| Crystal | Space group | Case | Method | Remark | Result | expt. |
|---|---|---|---|---|---|---|
| tetragonal Fe7Pd6Pt | P4/mmm | (001)-plane biaxial strain: +1.5% | EAM (force field) | - | E_strained − E_unstrained 2.009 meV per atom; avg. in-plane stress (+ = tension) 1.454 GPa | - |
| orthorhombic Al3NP2 | Cmc21 | - | PET-OMAD-S (machine-learned potential) | - | shear modulus (VRH average) 53.13 GPa; VRH Young's modulus 137.3 GPa; VRH Poisson's ratio 0.292; Vickers hardness (empirical model) 8.022 GPa; polycrystalline longitudinal sound velocity 8.248 km s⁻¹; S-wave velocity of the polycrystalline material 4.466 km s⁻¹ | - |
| tetragonal NbP | I41md | - | WC | - | elastic modulus C44 110.7 GPa; VRH Poisson's ratio 0.262; polycrystalline longitudinal sound velocity 7.334 km s⁻¹; S-wave velocity of the polycrystalline material 4.167 km s⁻¹; Debye temperature ΘD from the average sound velocity 551.8 K | C44 109 GPa (tetragonal non-centrosymmetric, single crystal, 77 K, ultrasound pulse-echo) |
| monoclinic CdMg3O4 | Cm | - | GGA-PBEsol | - | hole effective mass (harmonic mean over directions) 2.254 m_0 | - |
| monoclinic CGeSiSn | Cm | at 10 GPa | DFT-LDA | - | calculated bandgap energy 0.00 eV | - |
| trigonal NbS6SnTi | P3m1 | -1% [11-20] uniaxial strain | PBE+D3(BJ) | - | calculated bandgap energy 0.00 eV | - |
| fcc Al | - | at 12 GPa | r²SCAN | - | a 3.855 Å; calculated density 3.129 g/cc; average nearest-neighbor distance ⟨dNN⟩ 2.726 Å; shortest Al–neighbor distance in the first coordination shell 2.726 Å; longest Al–neighbour distance in the first coordination sphere 2.726 Å; volume strain εV -9.759 % | Al (fcc, Fm-3m) at ambient pressure: a = 4.05 Å, density 2.702 g/cm³ (293 K) |
| orthorhombic Ag3Cu3Sn2 | Pmm2 | - | r²SCAN | - | ΔEf 0.10 eV/atom | - |
| InS | Fm-3m | - | PET-MAD-S 1.6 (machine-learned potential) | - | average volume per atom 22.4 A^3/atom | InS (Pnnm): volume 23.29 Å³/atom (diffraction) |
| Co4HfZrSi4 | Cmmm | - | PET-OMat-S (machine-learned potential) | - | ΔEf -0.78 eV/atom | - |
| cubic Co2FeTl | Fm-3m | using the Co2FeAl cell parameters | DFT-LDA | - | mean magnitude of the group velocity on the Fermi surface 2.955 10⁵ m/s; maximum atom-resolved spin moment 2.596 Bohr magnetons | - |
| trigonal CSi3 | P3m1 | uniaxial ε_[0001] = +1%, ε⊥ = 0 | TPSS | - | density of states within about 0.2 eV of the Fermi energy 0.224 states/eV per atom; mean magnitude of the group velocity on the Fermi surface 5.247 10⁵ m/s; E_strained − E_unstrained 1.445 meV per atom; uniaxial normal stress (compression negative) 3.162 GPa | - |
| S5SeZr3 | - | freestanding sheet | GGA-PBE | - | CBM depth below vacuum 5.24 eV | - |
| monoclinic O2Zr | P21/c | +1% [001] uniaxial strain | GGA-PBE | - | conduction-band effective mass 1.55 m_0 | - |
| rhombohedral perovskite GaLaO3 | - | (0001)-plane biaxial strain: +1.2% | GGA-PBE | - | calculated direct gap Eg,dir 3.209 eV | unstrained GaLaO3 (orthorhombic perovskite, Pnma): band gap 4.4 eV |
| t-HfO2 | - | - | GW (G0W0@PBE) | - | calculated bandgap energy 6.34 eV | HfO2 (phase not stated): band gap 5.68 eV (approximate value) |
| pyrite-type GeO2 | - | at 3 GPa | GGA-PBEsol | - | average volume per atom 8.6 A^3/atom | GeO2 (P42/mnm) at ambient pressure: volume 9.21 Å³/atom (diffraction) |
| moissanite-6H (CSi) | - | - | GFN1-xTB (tight binding) | - | relative total energy (P3m1 phase taken as zero) 2.01 meV per atom | - |
| rhombohedral C3Si2 | R3m | (0001)-plane biaxial strain: +1.5% | GGA-PBEsol | - | a 3.036 Å; lattice constant c 37.40 Å; calculated density 3.078 g/cc; average nearest-neighbor distance ⟨dNN⟩ 1.746 Å; shortest C–neighbor distance in the first coordination shell 1.529 Å; longest C–neighbour distance in the first coordination sphere 1.887 Å | - |
| NiAl | P4/nmm | - | r²SCAN | doubtful: it includes the strain energy of another functional's geometry | ΔEf -0.43 eV/atom | NiAl (Pm-3m): formation enthalpy -118 kJ/mol (ordered) |
| rhombohedral Pb2Pt3STe | R3m | - | GGA-PBEsol | - | calculated bandgap energy 0.00 eV | - |
| tetragonal CoF2 | P42/mnm | (001)-plane biaxial strain: -0.8% | GGA-PBEsol | without LO-TO splitting | highest phonon wavenumber at q = 0 (without LO–TO splitting) 476 cm^-1 | - |
| Ca2AuN | Fm-3m | - | r²SCAN | - | average volume per atom 18.9 A^3/atom | Ca2AuN (Cmcm): volume 19.89 Å³/atom (diffraction) |
| CsCrP2Se7 | C2 | +1% uniaxial strain along [100] | GGA-PBE | - | longest P–neighbour distance in the first coordination sphere 2.334 Å; mean lateral strain ε_lat -0.298 % | - |
| Li2HfWO6 | R3 | - | HSE06@PBE | - | calculated direct gap Eg,dir 4.942 eV | - |
| PbSnO3 | P4mm | - | r²SCAN | doubtful: it includes the strain energy of another functional's geometry | ΔEf -1.56 eV/atom | - |
| HfTi3N4 | Cmmm | - | GGA-PBEsol | - | average volume per atom 9.9 A^3/atom | - |
| NiPtAu2 | P-6m2 | - | MACE-MPA-0 (machine-learned potential) | - | elastic modulus C44 28.35 GPa; VRH Poisson's ratio 0.386; polycrystalline longitudinal sound velocity 3.670 km s⁻¹; S-wave velocity of the polycrystalline material 1.580 km s⁻¹; Debye temperature ΘD from the average sound velocity 211.8 K | - |
| orthorhombic Nb2Ta | Fmmm | - | GGA-PBE | - | density of states within about 0.2 eV of the Fermi energy 1.461 states/eV per atom; mean magnitude of the group velocity on the Fermi surface 4.630 10⁵ m/s | - |
| cubic CoMo3 | Pm-3n | - | GGA-PBEsol | - | magnetic moment per atom 0.33 μ_B/atom | - |
| InAl6Sb5As2 | Imm2 | - | GGA-PBEsol | - | calculated density 4.366 g/cc; average nearest-neighbor distance ⟨dNN⟩ 2.608 Å; a 4.300 Å; lattice parameter b 4.312 Å; lattice constant c 42.47 Å; average Sb-site bond length (4 nearest neighbors) 2.668 Å | - |
| AuCu5Sn6 | P-3m1 | - | GGA-PBEsol | - | minimum optical phonon frequency ω_min at the Γ point (imaginary modes negative) 48.94 cm^-1 | - |